Calculated properties

ordered Si0.5Ge0.5 (space group R3m, no. 160)
functional: AM05
V/N: 21.8 Å³ per atom

fluorite ThO2, (001) in-plane biaxial strain of -2%
functional: PBEsol+D3(BJ)-ATM
V/N: 13.7 Å³ per atom
observed: unstrained ThO2 (Fm-3m): volume 14.63 Å³/atom (diffraction)

Cs4BaBr6 (space group R-3c, no. 167), +1.2% [11-20] uniaxial strain
functional: PET-MAD-S 1.6 (machine-learned potential)
V/N: 46.0 Å³ per atom

Ga3Al2N2As3 (space group R3m, no. 160), -2.25% [0001] uniaxial strain
functional: DFT (PBE)
V/N: 18.2 Å³ per atom

Ta3W2Pt5 (space group P4/mmm, no. 123), (001) in-plane biaxial strain of -0.75%
functional: PBE+rVV10L
V/N: 15.8 Å³ per atom

PtZnO2 (space group P4/nmm, no. 129)
functional: rev-vdW-DF2
V/N: 12.4 Å³ per atom

HfVO4 (space group P-4m2, no. 115)
functional: DFT (PBEsol)
V/N: 10.0 Å³ per atom

WAl4 (space group Cm, no. 8)
functional: DFT (PBEsol)
V/N: 15.9 Å³ per atom

ordered MoS0.5Se1.5 (space group P3m1, no. 156)
functional: GFN1-xTB (tight binding)
remark: doubtful: it relaxed to a cell whose proportions differ from the given one's by over 8%
V/N: 19.6 Å³ per atom

GeZrO4 (space group Cmmm, no. 65)
functional: r2SCAN meta-GGA
V/N: 11.1 Å³ per atom
observed: GeZrO4 (I41/a): volume 10.41 Å³/atom (diffraction)

AlB2As3 (space group P-6m2)
functional: PBE+D3(BJ)
V/N: 17.6 Å³ per atom

ordered In0.25Ga0.25Al0.5N (space group Pm, no. 6), +0.75% [100] uniaxial strain
functional: PET-OMAD-S+D3(BJ) (machine-learned potential)
V/N: 11.7 Å³ per atom